DFT results

Zr$_2$Ga (space group I4/mcm) was studied in optB88-vdW, where its density of states N(E) averaged over approximately E$_F$ ± 0.2 eV equals 0.935 states/eV per atom.

An ultrathin sheet of SiP$_2$ (space group Pbam) (2L) was studied in vdW-DF2, where its ionisation energy equals 5.3 eV.

BaCrO2 (space group P4/mmm) was studied in DFT-PBE, where its a-axis length equals 4.002 Å and its cell parameter along the c axis equals 3.933 Å.

Within PBE+D3(BJ), BiVS$_2$Se$_2$ (space group Pm) is found to have an a-axis length of 5.472 Å, a b of 3.589 Å, a cell parameter along the c axis of 6.805 Å, a mass density of 5.995 g/cm³, an avg. NN distance r$_{NN}$ of 2.456 Å and an angle β between the conventional lattice vectors a and c of 92.60 °.

Within DFT-PBEsol, the V$_{\mathrm{Mg}}^{×}$ defect (site 3 of 3) in Mg$_6$ZnO$_7$ (space group C2/m) (supercell size: 42 atoms, reference: pure elements) is found to have a formation energy of 7.8 eV.

Mg4ZnO5 (space group Immm) was studied in DFT (LDA), where its Θ$_D$ (elastic) equals 828.6 K.

Within CHGNet 0.3.0 (machine-learned potential), ordered Sn$_{0.125}$Ge$_{0.875}$ (space group P-43m) is found to have a bulk modulus B of 47 GPa.

Within hybrid DFT (HSE06), the (11-20) surface of ordered Si$_{0.5}$Ge$_{0.5}$ (space group R-3m) (H-terminated 9.9 Å slab) is found to have an electron affinity of 3.3 eV.

Within DFT-PBE, the B$_{\mathrm{C}}$ defect in Zr$_2$AlC MAX phase (12.5% B substitution) (remark: doubtful: the average over energy may be far from the value at the Fermi level itself, and can even change the other way) is found to have a density of states N(E) averaged over approximately E$_F$ ± 0.4 eV of 0.439 states/eV per atom.

Within hybrid DFT (HSE06), PdP$_2$ (space group C2/c) is found to have a calculated band gap of 0.9 eV. In the lab, it shows a band gap of 0.65 eV.

An ultrathin sheet of GeBi$_2$Te$_4$ (at an in-plane biaxial strain of +1%) was studied in DFT-PBE, where its calculated maximum bandgap in the neighbourhood of the Fermi energy equals 0.759 eV and its calculated ε(lowest unoccupied) − ε(highest occupied) equals 0.759 eV.

Within hybrid DFT (HSE06), the (11-20) surface of NiAs-type CrTe (6.1 Å thin film) is found to have a largest local spin magnetic moment μ$_{spin}$ of 3.926 μB.

Within PBE0@PBE, ordered In$_{0.5}$Ga$_{0.5}$S (space group P-3m1) is found to have a calculated direct band gap of 2.489 eV.

FeCo$_2$O$_4$ spinel was studied in DFT-PBEsol, where its density of states N(E) averaged over approximately E$_F$ ± 0.4 eV equals 0.538 states/eV per atom, its spin polarisation of the electronic states near the Fermi level equals -74.10 % and its largest local spin magnetic moment μ$_{spin}$ equals 3.284 μB.

Within DFT-PBEsol, Ga$_6$As$_3$PN$_2$ (space group P1) is found to have a mass density of 5.493 g/cm³, an avg. NN distance r$_{NN}$ of 2.121 Å, an a-axis length of 6.017 Å, a b of 6.359 Å, a cell parameter along the c axis of 6.393 Å and a mean bond length at the P site for 4-fold coordination of 2.366 Å.

Within DFT-PBEsol, Ti2ReB2 (space group P4/mbm) is found to have an a-axis length of 5.899 Å and a cell parameter along the c axis of 3.144 Å. Experiment gives it a = 5.898, c = 3.189 Å (diffraction).

Within DFT-PBE, the V$_{\mathrm{O}}^{×}$ defect in Al$_2$O$_3$ (space group R-3) (40-site supercell, μ_Al at the Al-rich limit) is found to have a formation energy of 1.7 eV.

AlIn$_2$P$_2$As (space group Cm) was studied in PBE+D3, where its cell volume per atom equals 25 Å^3/atom.

Within DFT-PBE, a film with its surfaces parallel to the (001) planes of Mg$_2$Zn (thickness ≈ 14 Å) is found to have a density of states N(E) averaged over approximately E$_F$ ± 0.2 eV of 0.360 states/eV per atom.

Within PBE+D3(BJ), a sheet of Hf4ZrSe10 (space group C2/m) (1 layer) is found to have an enthalpy of formation of -1.2 eV per atom.

Within DFT (r2SCAN), the V$_{\mathrm{Ta}}^{×}$ defect in L12 TaIr$_3$ (space group Pm-3m) (32-site supercell, μ_Ir at the Ir-rich limit) is found to have a formation energy of 2.3 eV.

The (11-20) surface of Zn$_3$S$_2$Se (space group P3m1) (3.9 Å thin film) was studied in DFT-PBEsol, where its surface formation energy equals 0.4 J/m2.

The (110) surface of K$_2$HgO$_2$ (space group I4/mmm) (8.3 Å thin film) was studied in DFT-PBEsol, where its calculated direct band gap equals 2.245 eV.

Within DFT (r2SCAN), the (10-10) surface of Sn$_3$SeTe$_2$ (space group P-3m1) (7.6 Å thin film) is found to have a calculated direct band gap of 0.721 eV.

O substituting for N in a sheet of BN (1 in 16) was studied in PBE0+D4, where its calculated maximum bandgap in the neighbourhood of the Fermi energy equals 5.711 eV, its calculated ε(lowest unoccupied) − ε(highest occupied) equals 0.000 eV, its cell spin magnetic moment equals 1 μB and its largest local spin magnetic moment μ$_{spin}$ equals 0.051 μB.

ordered Si$_{0.5}$Ge$_{2.5}$N$_4$ (space group R-3m) was studied in DFT-PBE, where its enthalpy of formation equals -0.1 eV per atom.

Within DFT-PBE, pyrite-type PdAs$_2$ is found to have an a-axis length of 6.075 Å. Measurements on it find a = 5.98 Å (pyrite).

An ultrathin sheet of CrSeTe (space group P3m1) (1 ML) was studied in vdW-DF-cx (remark: doubtful), where its work function φ equals 5.1 eV.

The (110) surface of 3C-SiC (space group F-43m) (15.4 Å film, hydrogen-capped) was studied in SevenNet-0 (machine-learned potential), where its surface formation energy with respect to the bulk and H$_2$ molecules equals -0.223 J/m2.

A film with its surfaces parallel to the (001) planes of Cu$_3$Al$_2$ (thickness ≈ 8 Å, indexed as {210} in the underlying cubic cell, In substituted for the outermost Al) was studied in DFT-PBE, where its density of states N(E) averaged over approximately E$_F$ ± 0.2 eV equals 0.423 states/eV per atom.

Within DFT-PBEsol, Sc$_2$Ga$_3$AlN$_6$ (space group Cm) is found to have a mean bond length at the Sc site for 4-fold coordination of 2.053 Å.

The (11-20) surface of MgGeO$_3$ ilmenite (7.4 Å thin film) was studied in DFT (LDA), where its surface formation energy equals 1.8 J/m2.